Calculated properties

When YNiIn5 (P4/mmm, no. 123) is calculated with GGA-PBEsol, the density of states within about 0.2 eV of the Fermi level is 0.453 states/eV per atom.

When AgCuAu3Sn3 (P3m1, no. 156) is calculated with vdW-DF2, the density of states within about 0.2 eV of the Fermi level is 0.368 states/eV per atom.

We ran LDA on V3Ga (P63/mmc, no. 194) (remark: doubtful: the average over energy may be far from the value at the Fermi level itself, and can even change the other way) and found that its density of states within about 0.2 eV of the Fermi level is 1.575 states/eV per atom.

We ran r2SCAN+SOC on Ti5Mo (P-3m1, no. 164) (lattice fixed to that of V5Mo) and found that its density of states within about 0.2 eV of the Fermi level is 1.466 states/eV per atom.

When AgTlO2 (R-3m, no. 166) (+3.6% (11-20) biaxial strain) is calculated with SCAN, the density of states within about 0.2 eV of the Fermi level is 0.197 states/eV per atom and the mean Fermi velocity is 2.319 10⁵ m/s.

We ran TM on B2 RuGa (+0.75% (001) biaxial strain) and found that its density of states within about 0.2 eV of the Fermi level is 0.879 states/eV per atom, its mean Fermi velocity is 4.864 10⁵ m/s, its energy relative to the unstrained cell is 1.664 meV/atom and its mean in-plane stress, positive in tension is 2.477 GPa.

When Ta2ZnC (R-3m) is calculated with r2SCAN+SOC, the density of states within about 0.2 eV of the Fermi level is 0.203 states/eV per atom and the mean Fermi velocity is 3.735 10⁵ m/s.

When Sr2Pd2Ag (C2/c, no. 15) is calculated with HSE, the density of states within about 0.2 eV of the Fermi level is 0.273 states/eV per atom and the energy relative to the Immm structure is 9.91 meV/atom.

When La4TiPS2 (P2/m, no. 10) is calculated with HSE, the density of states within about 0.2 eV of the Fermi level is 0.461 states/eV per atom, the spin polarisation near the Fermi level is 7.02 % and the largest spin moment on one atom is 2.239 μB.

When TaMoN (P4/nmm, no. 129) (uniaxial strain ε = +1% along [001]) is calculated with r²SCAN, the density of states within about 0.2 eV of the Fermi level is 0.252 states/eV per atom, the energy relative to the unstrained cell is 1.486 meV/atom and the uniaxial stress, positive in tension is 4.207 GPa.

We ran GGA-PBEsol on Cu3In2Sn (Amm2, no. 38) and found that its density of states within about 0.2 eV of the Fermi level is 0.361 states/eV per atom.

We ran HSE12 on Ti5W4Al (P4/mmm) and found that its density of states within about 0.2 eV of the Fermi level is 0.818 states/eV per atom.

When Cu5Al4 (I4/mmm, no. 139) is calculated with LDA, the density of states within about 0.2 eV of the Fermi level is 0.338 states/eV per atom.

We ran LDA on ZrCu2Pb (P63/mmc, no. 194) (lattice fixed to that of ZrCu2Sn) and found that its density of states within about 0.2 eV of the Fermi level is 0.276 states/eV per atom.

When Mn2InN (P63/mmc) is calculated with v2-sregTM (remark: not the ground state), the density of states within about 0.2 eV of the Fermi level is 0.665 states/eV per atom, the spin polarisation near the Fermi level is -47.86 % and the largest spin moment on one atom is 1.987 μB.

When Sc3CoPt2 (P4/mmm, no. 123) (at a pressure of 4 GPa) is calculated with LDA (VWN), the density of states within about 0.2 eV of the Fermi level is 0.642 states/eV per atom and the spin polarisation near the Fermi level is -4.45 %.

We ran LDA on Ba2FeTaO6 (P4/mmm) (remark: not the ground state) and found that its density of states within about 0.2 eV of the Fermi level is 0.245 states/eV per atom, its spin polarisation near the Fermi level is -49.99 % and its largest spin moment on one atom is 3.333 μB.

We ran GAM on NbPt2Se3Te3 (Cm, no. 8) (at a pressure of 4 GPa) (remark: doubtful: the average over energy may be far from the value at the Fermi level itself, and can even change the other way) and found that its density of states within about 0.2 eV of the Fermi level is 0.526 states/eV per atom.

When tetragonal CsO2 (+2.4% (001) biaxial strain) is calculated with WC (remark: doubtful: the average over energy may be far from the value at the Fermi level itself, and can even change the other way), the density of states within about 0.2 eV of the Fermi level is 2.305 states/eV per atom.

We ran v2-sregTM on CaAg (Pm-3m, no. 221) and found that its density of states within about 0.2 eV of the Fermi level is 0.771 states/eV per atom and its mean Fermi velocity is 6.128 10⁵ m/s.

When Ru4IrPdGe2 (P-4m2, no. 115) is calculated with rev-vdW-DF2, the density of states within about 0.2 eV of the Fermi level is 0.589 states/eV per atom.

When ZrIrCo4 (F-43m, no. 216) (ε = +1.5% along [001], all other strain components zero) is calculated with BLYP, the density of states within about 0.2 eV of the Fermi level is 1.272 states/eV per atom, the spin polarisation near the Fermi level is -65.45 % and the largest spin moment on one atom is 1.437 μB.

We ran r2SCAN+D3(BJ)+SOC on Mo2TaNbAs6 (Cm, no. 8) (at a pressure of 12 GPa) and found that its density of states within about 0.2 eV of the Fermi level is 0.373 states/eV per atom.

In the lab, SrRuO3 (Pnma) shows an ordered moment of 1.4 μB (for Ru, at a low temperature, by neutron diffraction, on a powder). When tetragonal SrRuO3 (I4/mcm, no. 140) is calculated with r²SCAN, the density of states within about 0.2 eV of the Fermi level is 0.250 states/eV per atom, the spin polarisation near the Fermi level is -85.83 % and the largest spin moment on one atom is 1.431 μB.